Task: estimate the r2SCAN+D3(BJ) result for tin replacing gallium (site 1 of 2) in In2Ga3AlAs6 [P2, monoclinic] (substituted fraction x = 1/6) (remark: doubtful: it includes the strain energy of another functional's geometry).
Answer: energy of substitution 1.42 eV

Q: What does PET-MAD-S 1.6 (machine-learned potential) give for the (11-20) surface of BaPbF6 [R-3] (11.1 Å film)?
A: The surface formation energy is 0.29 J/m^2.

Task: estimate the PBEsol result for TiCo8 [I4/mmm].
Answer: atomic volume 10.8 Å^3/atom

Task: estimate the r2SCAN+SOC result for the (10-10) RuZn2Si surface [P6_3/mmc, hexagonal] (d_slab = 6.9 Å).
Answer: workfunction 4.19 eV

Q: What does r2SCAN give for chlorine replacing sulfur (next to 3 Sn) in HfSn3S2Se6 [Pm, monoclinic] (substituted fraction x = 1/8) (remark: doubtful: it includes the strain energy of another functional's geometry)?
A: The energy of substitution is -0.83 eV.

Task: estimate the PBEsol result for the neutral yttrium vacancy in Y2NiAl8 [P4/mmm, tetragonal] (33-atom simulation cell, with respect to the elemental phases).
Answer: defect formation enthalpy ΔHf 2.68 eV

Task: estimate the PBEsol result for double perovskite Ba2InTaO6.
Answer: a 8.270 Å
Experiment gives Ba2InTaO6 (Fm-3m) a = 8.282 Å.

Q: What does BEEF-vdW give for ordered Ta0.5Nb0.5W2 [P-3m1, trigonal]?
A: The near-Fermi-level density of states (DOS, window half-width ≈ 0.4 eV) is 0.517 states/eV per atom.

Q: What does B3PW91 give for Mo substituting for Ti in TiS3 [P21/m] (1 in 8)?
A: The calculated largest Eg near the Fermi energy is 1.207 eV and the calculated E_gap (HOMO-LUMO) is 1.207 eV.
In experiments on undoped TiS3 (P21/m), the band gap is 0.9 eV (77 K, photocurrent spectroscopy).

Q: What does PBEsol give for a neutral Cu vacancy in Li2CuAs [P-3m1] (32-atom cell)?
A: The near-Fermi-level density of states (DOS, window half-width ≈ 0.4 eV) is 0.112 states/eV per atom.

Q: What does PBEsol give for the neutral antimony vacancy (site 4 of 4) in In3AsSb2 [P3m1, trigonal] (36-atom simulation cell, with respect to the elemental phases) (remark: doubtful)?
A: The defect formation enthalpy ΔHf is 2.02 eV.

Task: estimate the SOGGA result for Ho2CN2O2 [P-3m1, trigonal].
Answer: largest local magnetic moment (spin contribution) 3.843 Bohr magnetons

Task: estimate the HSE06 result for the (100) PtAu3 surface [I4/mmm, tetragonal] (d_slab = 10.3 Å).
Answer: workfunction 5.31 eV

Task: estimate the PBEsol result for the (100) ZrNi2Cu surface [I4/mmm, tetragonal] (d_slab = 5.7 Å).
Answer: workfunction 4.05 eV

Task: estimate the PBEsol+DMFT result for CoAl6 [P-1].
Answer: max. long-lived d moment (PM state) 0.105 Bohr magnetons, instantaneous d-shell moment (maximum over sites) 1.312 Bohr magnetons and QP mass enhancement 1.104

Task: estimate the PBEsol result for the neutral barium vacancy (8-fold site) in Ba3Zr2O6 [I4/mmm, tetragonal] (33-atom simulation cell, with respect to the elemental phases).
Answer: defect formation enthalpy ΔHf 2.29 eV

Q: What does MACE-MPA-0 (machine-learned potential) give for SrRuIrSi2 [I-4m2, tetragonal]?
A: The bulk modulus K is 89 GPa.

Q: What does PBEsol+U give for zinc replacing molybdenum in MoO3-II [P2_1/m, monoclinic] (25% Zn-doped)?
A: The net magnetic moment of the simulation cell (spin only) is 4 Bohr magnetons and the largest local magnetic moment (spin contribution) is 1.345 Bohr magnetons.

Task: estimate the r2SCAN result for neutral tellurium on the tungsten site (12-fold site) in a sheet of WSTe (supercell of 36 atoms).
Answer: ionization potential 4.89 eV

Task: estimate the r2SCAN+SOC result for a neutral Ru-on-Bi antisite in Zr6RuBi2 [P31m] (27-atom cell, from the pure elements).
Answer: defect formation enthalpy ΔHf 1.29 eV

Task: estimate the PBEsol+SOC result for the neutral cerium vacancy in CeAl2Ge2 [P-3m1, trigonal] (supercell of 30 atoms) (remark: doubtful).
Answer: near-Fermi-level density of states (DOS, window half-width ≈ 0.4 eV) 1.431 states/eV per atom, net magnetic moment of the simulation cell (spin only) 4.071 Bohr magnetons, largest local magnetic moment (spin contribution) 0.690 Bohr magnetons and maximum magnitude of the site-projected orbital moment 0.594 Bohr magnetons

Task: estimate the HSE06 result for Cd substituting for Pd in PdAu4Al [Amm2] (1 in 6).
Answer: near-Fermi-level density of states (DOS, window half-width ≈ 0.4 eV) 0.286 states/eV per atom

Task: estimate the r2SCAN+D3(BJ) result for the (100) CaMgPt2Al surface [I-4m2, tetragonal] (d_slab = 6.1 Å) (remark: doubtful).
Answer: workfunction 3.82 eV

Task: estimate the r2SCAN result for In3Ga2AsNSb3 [P1, triclinic].
Answer: mixing energy relative to In3Ga2N2Sb3 and In3Ga2As2Sb3 in the C2 structure 2.198 meV/atom

Task: estimate the LDA (VWN) result for FePtCu [Imm2, orthorhombic].
Answer: magnetic moment per atom 1.07 μ_B/atom

Q: What does r2SCAN+rVV10 give for the (100) CoSn4 surface [P4/nbm, tetragonal] (d_slab = 6.2 Å)?
A: The workfunction is 4.51 eV.

Task: estimate the vdW-DF2 result for the (010) BaAuSbTe3 surface [P2_1/m, monoclinic] (d_slab = 4.4 Å).
Answer: conduction band minimum below the vacuum level 4.03 eV

Task: estimate the LDA result for tantalum replacing niobium (3-fold site) in hexagonal perovskite Ba5Nb4O15 (substituted fraction x = 1/4) (remark: doubtful: it includes the strain energy of another functional's geometry).
Answer: energy of substitution -0.61 eV

Q: What does r2SCAN+D3(BJ) give for a nanosheet of HfTi2Te6 [P-31m, trigonal] (2L)?
A: The energy of cleavage is 0.42 J/m^2.

Q: What does r2SCAN+rVV10 give for a neutral S-on-Al antisite in AlSnS2 [R-3m] (28-atom cell)?
A: The near-Fermi-level density of states (DOS, window half-width ≈ 0.4 eV) is 0.146 states/eV per atom.

Task: estimate the PBEsol result for cobalt replacing tellurium (site 2 of 5) in Ga7Te10 [R32, rhombohedral] (substituted fraction x = 1/20).
Answer: energy of substitution 1.88 eV

Q: What does PBEsol give for Na2CdBr2Cl2 [Cmmm, orthorhombic] (remark: doubtful)?
A: The harmonic average of the effective mass of holes over crystal directions is 1.205 m₀.